Computed values

We ran GGA-PBEsol on HfZr<sub>3</sub>S<sub>8</sub> (Cmmm) and found that its volume per atom is 19.5 Å3/atom.
We ran SevenNet-0 (machine-learned potential) on V<sub>2</sub>TaMoO<sub>8</sub> (Cmmm) (remark: without LO-TO splitting) and found that its highest-frequency Γ mode without LO–TO splitting is 673 cm-1.
When PbMn5SeTe5 (P3m1) is calculated with RPBE, the net spin moment is 2.06 Bohr magnetons per atom.
When MgCd<sub>2</sub>STe<sub>2</sub> (Imm2) (+3% equibiaxial strain in (100)) is calculated with GGA-PBE, the volume per atom is 32.7 Å3/atom.
We ran GGA-PBE on NbAu (P4/mmm) and found that its near-Fermi-level density of states (DOS, window half-width ≈ 0.2 eV) is 0.993 states/eV per atom and its average electron speed at the Fermi level is 5.112 10⁵ m/s.
When TaNbO5 (P2/m) (-1.2% biaxial strain in the (001) plane) is calculated with HSE06@PBE, the calculated energy gap is 4.70 eV.
When Y<sub>7</sub>AlN<sub>8</sub> (Cm) is calculated with MACE-MPA-0+D3(BJ) (machine-learned potential), the ΔE<sub>f</sub> is -1.64 eV atom⁻¹.
We ran SevenNet-l3i5 (machine-learned potential) on CaPd<sub>2</sub>PAs (P4mm) and found that its volume per atom is 18.4 Å3/atom.
When In<sub>3</sub>GaSe<sub>3</sub>S (P3m1) is calculated with PBE+D3(BJ), the unit cell dimension a is 3.919 Å, the lattice constant c is 16.28 Å, the ρ is 5.239 g/cm^3, the mean distance to the closest neighbouring atom is 2.581 Å, the minimum distance from S to its nearest neighbors is 2.544 Å and the longest S bond length in the first coordination shell is 2.544 Å.
When LiC (Immm) (+3% uniaxial strain along [001], other dimensions held) is calculated with GGA-PBE, the mean distance to the closest neighbouring atom is 1.742 Å, the minimum distance from Li to its nearest neighbors is 2.225 Å and the longest Li bond length in the first coordination shell is 2.633 Å.
When InGaAlP3 (P3m1) is calculated with LDA, the electron band mass is 0.11 m₀.
When YNbSe<sub>2</sub>Te<sub>2</sub> (P-6m2) (at a pressure of 8 GPa) is calculated with LDA, the near-Fermi-level density of states (DOS, window half-width ≈ 0.2 eV) is 0.931 states/eV per atom.
We ran GGA-PBEsol on Ti<sub>2</sub>CrN<sub>3</sub> (C2/m) and found that its near-Fermi-level density of states (DOS, window half-width ≈ 0.4 eV) is 0.460 states/eV per atom, its spin polarization P close to the Fermi level is -7.54 %, its VRH shear modulus G is 183.3 GPa, its aggregate Young's modulus Y (VRH) is 455.6 GPa, its highest spin moment of any atom is 1.502 Bohr magnetons and its Poisson's ratio (Voigt–Reuss–Hill average) is 0.243.
When unstrained InGaO3 (β-Ga2O3 type, C2/m) is measured, the band gap is 3.3 eV (approximate). We ran GGA-PBE on InGaO<sub>3</sub> (R3c) (+1.6% equibiaxial strain in (0001)) and found that its calculated direct band gap is 1.677 eV.
When GaAlSb<sub>2</sub> (P-4m2) is calculated with GGA-PBEsol, the elastic tensor component C<sub>33</sub> is 80.51 GPa and the elastic tensor component C<sub>44</sub> is 37.94 GPa.
In the lab, GeBi2Te4 (R-3m) shows a volume of 29.61 Å³/atom (diffraction). We ran LDA on GeBi2Te4 (R-3m) and found that its volume per atom is 31.0 Å3/atom.
When cubic K2ReBr6 (Fm-3m) is calculated with GGA-PBE (remark: not the ground state), the Poisson's ratio (Voigt–Reuss–Hill average) is 0.295, the polycrystalline longitudinal sound velocity is 2.074 km s⁻¹, the aggregate shear-wave velocity V<sub>S</sub> is 1.117 km s⁻¹ and the θ<sub>D</sub> from the mean sound velocity is 115.2 K.
We ran PET-OMat-S (machine-learned potential) on Nb<sub>2</sub>WCrN<sub>4</sub> (Pmm2) and found that its total energy with respect to the Fmm2-ordered phase is 17.48 meV/atom.
When zinc-blende SiGe is calculated with WC, the ΔE<sub>f</sub> is 0.02 eV atom⁻¹.
When AuScO<sub>2</sub> (P6<sub>3</sub>/mmc) is calculated with GGA-PBEsol, the ΔE<sub>f</sub> is -2.28 eV atom⁻¹.
Experimentally, unstrained PbS (galena, Fm-3m) has a density of 7.58 g/cm³ (specific gravity). When galena (PbS) (Fm-3m) (uniaxially strained by +0.75% along [001]) is calculated with GGA-PBEsol, the ρ is 7.674 g/cm^3, the mean distance to the closest neighbouring atom is 2.950 Å, the minimum distance from S to its nearest neighbors is 2.950 Å, the longest S bond length in the first coordination shell is 2.974 Å and the mean ε<sub>trans</sub> is -0.071 %.
We ran GGA-PBEsol on a 2D form of CoCl<sub>2</sub> (ε<sub>xx</sub> = +1.5%, other strain components zero, x ∥ shortest lattice vector) and found that its highest spin moment of any atom is 2.470 Bohr magnetons, its strain energy E<sub>s</sub> is 0.401 meV/atom and its in-plane uniaxial stress (+ tensile, − compressive) is 0.445 N/m.
When PtNi<sub>3</sub>Ge<sub>2</sub>Si<sub>2</sub> (Pm) is calculated with PET-OMat-S (machine-learned potential), the bulk modulus B is 145 GPa.
When NbAlC<sub>2</sub> (P4/mmm) is calculated with TPSS, the ΔE<sub>f</sub> is -0.17 eV atom⁻¹.
In experiments on ScAg4 (I4/m) at ambient pressure, the volume is 17.58 Å³/atom (diffraction). We ran GGA-PBEsol on ScAg<sub>4</sub> (I4/m) (at a pressure of 2 GPa) and found that its volume per atom is 16.9 Å3/atom.
We ran PBE+D3(BJ) on WMoS4 (P-6m2) (at 2 GPa) and found that its unit cell dimension a is 3.134 Å, its lattice constant c is 11.83 Å, its ρ is 6.732 g/cm^3, its mean distance to the closest neighbouring atom is 2.397 Å, its minimum distance from W to its nearest neighbors is 2.401 Å and its longest W bond length in the first coordination shell is 2.401 Å.
Experimentally, TiNi (P21/m) at ambient pressure has a volume of 13.64 Å³/atom (diffraction). We ran GGA-PBEsol on TiNi (R-3m) (at 9 GPa) and found that its volume per atom is 12.6 Å3/atom.
When Cu<sub>2</sub>InGaO<sub>4</sub> (P2/m) (using the Cu<sub>2</sub>InAlO<sub>4</sub> cell parameters) is calculated with GGA-PBEsol, the calculated energy gap is 0.73 eV.
We ran rev-vdW-DF2 on SnHgSTe (Pmn2<sub>1</sub>) and found that its volume per atom is 30.7 Å3/atom.
We ran HSE06@PBE on ZnSiN<sub>2</sub> (R3m) (-3% equibiaxial strain in (0001)) and found that its calculated direct band gap is 2.225 eV.
When La<sub>2</sub>TiFeO<sub>6</sub> (P4/mmm) is calculated with GGA-PBE, the net spin moment is 0.33 Bohr magnetons per atom.
We ran GGA-PBEsol on NiCo2Te4 (Fd-3m) and found that its Poisson's ratio (Voigt–Reuss–Hill average) is 0.321, its polycrystalline longitudinal sound velocity is 4.429 km s⁻¹, its aggregate shear-wave velocity V<sub>S</sub> is 2.276 km s⁻¹ and its θ<sub>D</sub> from the mean sound velocity is 278.4 K.